{"compound": "S8 Sn3 Zr1", "space_group": "P2/m", "method": "PBE+D3(BJ)", "lattice parameter a [angstrom]": 8.500, "lattice parameter b [angstrom]": 3.652, "cell parameter along the c axis [angstrom]": 8.687, "crystal density [g/cm³]": 4.354, "⟨d_NN⟩ [angstrom]": 2.565, "β angle of the conventional unit cell [deg]": 95.49}
{"compound": "Cd4 Hg2 S3 Se3", "space_group": "P3m1", "method": "r2SCAN", "lattice parameter a [angstrom]": 4.266, "cell parameter along the c axis [angstrom]": 20.88}
{"compound": "Cu1 Zn1", "space_group": "P4/mmm", "method": "PBEsol", "lattice parameter a [angstrom]": 2.716, "cell parameter along the c axis [angstrom]": 3.351, "crystal density [g/cm³]": 8.663, "⟨d_NN⟩ [angstrom]": 2.548, "average distance between Cu and its 12 nearest neighbours [angstrom]": 2.604, "experimental value": "Cu1 Zn1 (zhanghengite, Pm-3m): density = 8.32 g/cm³ (calculated from X-ray cell)"}
{"compound": "Ca1 Sb2 Zn2", "space_group": "P3̄m1", "method": "LDA", "lattice parameter a [angstrom]": 4.369, "cell parameter along the c axis [angstrom]": 7.242, "crystal density [g/cm³]": 5.746, "⟨d_NN⟩ [angstrom]": 2.744, "min. internuclear distance [angstrom]": 2.647, "experimental value": "a = 4.441 Å"}
{"compound": "Hf1 S2 Se2 Sn1", "space_group": "Pm", "system": "La_{Hf} defect, 1 of 4 replaced", "method": "PBE+D3(BJ)", "lattice parameter a [angstrom]": 5.619, "lattice parameter b [angstrom]": 3.792, "cell parameter along the c axis [angstrom]": 6.677, "⟨d⟩ from the doped site to its 6 NNs [angstrom]": 3.004, "change in average atomic volume [%]": -0.851}
{"compound": "Al1 Ga1 N3 Sc1", "space_group": "P3m1", "method": "PBEsol", "lattice parameter a [angstrom]": 3.225, "cell parameter along the c axis [angstrom]": 7.992, "crystal density [g/cm³]": 4.237, "⟨d_NN⟩ [angstrom]": 1.949, "min. internuclear distance [angstrom]": 1.891}
{"compound": "Ag3 Cu3 In2", "space_group": "Pmm2", "system": "Mg_{In} defect (next to 4 Ag, 2 Cu and 6 In), 12.5% Mg substitution", "method": "PBEsol", "lattice parameter a [angstrom]": 2.891, "lattice parameter b [angstrom]": 8.741, "cell parameter along the c axis [angstrom]": 5.134, "⟨d⟩ from the doped site to its 12 NNs [angstrom]": 2.887, "change in average atomic volume [%]": -1.923}
{"compound": "hcp Ag", "method": "PBEsol", "lattice parameter a [angstrom]": 2.871, "cell parameter along the c axis [angstrom]": 4.679, "experimental value": "a = 2.93, c = 4.79 Å (diffraction)"}
{"compound": "C", "space_group": "Fd-3m", "system": "B substituting for C, 1 in 32", "method": "r2SCAN", "lattice parameter a [angstrom]": 3.575, "⟨d⟩ from the doped site to its 4 NNs [angstrom]": 1.590, "change in average atomic volume [%]": 0.971}
{"compound": "body-centered cubic Mo", "method": "LDA", "lattice parameter a [angstrom]": 3.110, "experimental value": "a = 3.147 Å (body-centred cubic)"}
{"compound": "Al2InGaTeSe3", "system": "sheet", "method": "LDA", "lattice parameter a [angstrom]": 3.833, "lattice parameter b [angstrom]": 6.652, "height difference Δz between the highest and lowest atoms [angstrom]": 5.109}
{"compound": "Cu1 Sn3 Zr5", "space_group": "P6₃/mcm", "method": "PBE", "lattice parameter a [angstrom]": 8.672, "cell parameter along the c axis [angstrom]": 5.889, "experimental value": "a = 8.6, c = 5.868 Å (X-ray diffraction)"}
{"compound": "trirutile MgSb₂O₆", "system": "N_{O} defect (site 1 of 2), 1 of 24 replaced", "method": "r2SCAN", "lattice parameter a [angstrom]": 4.681, "cell parameter along the c axis [angstrom]": 9.285, "⟨d⟩ from the doped site to its 3 NNs [angstrom]": 2.060, "change in average atomic volume [%]": 0.782}
{"compound": "Ru3 Ta1", "space_group": "Pm3̄m", "method": "PBEsol", "lattice parameter a [angstrom]": 3.855}
{"compound": "H3 Li4 N3 Zn1", "space_group": "Imm2", "method": "PBE", "lattice parameter a [angstrom]": 3.629, "lattice parameter b [angstrom]": 10.56, "cell parameter along the c axis [angstrom]": 4.745}
{"compound": "O6 Si1 Sn1 Zn2", "space_group": "R3", "system": "Al_{Zn} defect (6-fold site), 1 of 8 replaced", "method": "PBE", "lattice parameter a [angstrom]": 5.156, "cell parameter along the c axis [angstrom]": 13.85, "⟨d⟩ from the doped site to its 6 NNs [angstrom]": 2.003, "change in average atomic volume [%]": 0.083}
{"compound": "Mo1 N2 Nb1", "space_group": "P6̄m2", "system": "Ti_{Mo} defect, 1 of 9 replaced", "method": "r2SCAN", "lattice parameter a [angstrom]": 2.935, "cell parameter along the c axis [angstrom]": 5.521, "⟨d⟩ from the doped site to its 6 NNs [angstrom]": 2.164, "change in average atomic volume [%]": -0.456}
{"compound": "KO4Cl", "space_group": "Pnma", "method": "PBE", "lattice parameter a [angstrom]": 9.041, "lattice parameter b [angstrom]": 5.807, "cell parameter along the c axis [angstrom]": 7.428, "crystal density [g/cm³]": 2.360, "⟨d_NN⟩ [angstrom]": 1.706, "min. internuclear distance [angstrom]": 1.453, "experimental value": "a = 8.768, b = 5.624, c = 7.204 Å (120 K, diffraction, on the paper's own axes), density = 2.52 g/cm³ (rhombic, 283 K)"}
{"compound": "ordered Sn₀.₂₅Si₀.₇₅", "space_group": "R3m", "method": "PBEsol", "lattice parameter a [angstrom]": 4.033, "cell parameter along the c axis [angstrom]": 19.86}
{"compound": "TiGeSb", "space_group": "P4/nmm", "method": "PBEsol", "lattice parameter a [angstrom]": 3.675, "cell parameter along the c axis [angstrom]": 8.146, "experimental value": "a = 3.702, c = 8.214 Å (295 K, diffraction)"}
{"compound": "Ga1 In1 O3", "space_group": "R32", "system": "Si_{Ga} defect, 1 of 8 replaced", "method": "PBEsol", "lattice parameter a [angstrom]": 5.287, "cell parameter along the c axis [angstrom]": 13.87, "⟨d⟩ from the doped site to its 6 NNs [angstrom]": 1.853, "change in average atomic volume [%]": -0.178}
{"compound": "TiS", "space_group": "P-6m2", "method": "PBE", "lattice parameter a [angstrom]": 3.268, "cell parameter along the c axis [angstrom]": 3.221, "crystal density [g/cm³]": 4.454, "⟨d_NN⟩ [angstrom]": 2.481, "min. internuclear distance [angstrom]": 2.481, "experimental value": "a = 3.287, c = 3.21 Å (powder); TiS (P63/mmc): density = 4.57 g/cm³ (x-ray)"}
{"compound": "WNi", "space_group": "P4/mmm", "method": "PBEsol", "lattice parameter a [angstrom]": 2.650, "cell parameter along the c axis [angstrom]": 3.691, "crystal density [g/cm³]": 15.54, "⟨d_NN⟩ [angstrom]": 2.630, "min. internuclear distance [angstrom]": 2.630}
{"compound": "chalcopyrite CuAlS2", "space_group": "I-42d", "method": "PBEsol", "lattice parameter a [angstrom]": 5.258, "cell parameter along the c axis [angstrom]": 10.46, "crystal density [g/cm³]": 3.552, "⟨d_NN⟩ [angstrom]": 2.269, "average distance between Al and its 4 nearest neighbours [angstrom]": 2.266, "experimental value": "a = 5.333, c = 10.435 Å (chalcopyrite, single crystal, X-ray powder diffraction), density = 3.47 g/cm³ (chalcopyrite)"}
{"compound": "Ge5 Si1", "space_group": "P3m1", "method": "PBE", "lattice parameter a [angstrom]": 4.043, "cell parameter along the c axis [angstrom]": 9.865}
{"compound": "Ge4SSe3", "space_group": "Pm", "method": "rVV10", "lattice parameter a [angstrom]": 4.508, "lattice parameter b [angstrom]": 3.889, "cell parameter along the c axis [angstrom]": 11.13}
{"compound": "Bi1 In1 Sb2 Te6", "space_group": "Cm", "method": "PBE+D3(BJ)", "lattice parameter a [angstrom]": 20.02, "lattice parameter b [angstrom]": 4.302, "cell parameter along the c axis [angstrom]": 7.409, "crystal density [g/cm³]": 7.001, "⟨d_NN⟩ [angstrom]": 3.006, "β angle of the conventional unit cell [deg]": 97.67}
{"compound": "PtPdSe4", "space_group": "P21/c", "method": "PBEsol", "lattice parameter a [angstrom]": 7.809, "lattice parameter b [angstrom]": 5.730, "cell parameter along the c axis [angstrom]": 5.862, "crystal density [g/cm³]": 7.818, "⟨d_NN⟩ [angstrom]": 2.421, "β angle of the conventional unit cell [deg]": 90.79}
{"compound": "ordered Sn₀.₁₂₅Ge₀.₂₅Si₀.₆₂₅", "space_group": "R3m", "method": "PBE", "lattice parameter a [angstrom]": 4.023, "cell parameter along the c axis [angstrom]": 39.47}
{"compound": "As3 Ga2 In2 Sb1", "space_group": "R3m", "method": "PBEsol", "lattice parameter a [angstrom]": 4.238, "cell parameter along the c axis [angstrom]": 41.55, "crystal density [g/cm³]": 5.516, "⟨d_NN⟩ [angstrom]": 2.535, "min. internuclear distance [angstrom]": 2.453}
{"compound": "S1 Si1 Zr1", "space_group": "P4/nmm", "system": "Se_{S} defect, 1 of 8 replaced", "method": "PBE", "lattice parameter a [angstrom]": 3.567, "cell parameter along the c axis [angstrom]": 8.182, "⟨d⟩ from the doped site to its 5 NNs [angstrom]": 2.761, "change in average atomic volume [%]": 1.188}
{"compound": "Mo1 S2 Se2 W1", "space_group": "P3m1", "system": "Ta_{W} defect, 1 of 4 replaced", "method": "PBE+D3(BJ)", "lattice parameter a [angstrom]": 3.240, "cell parameter along the c axis [angstrom]": 12.27, "⟨d⟩ from the doped site to its 6 NNs [angstrom]": 2.497, "change in average atomic volume [%]": 0.524}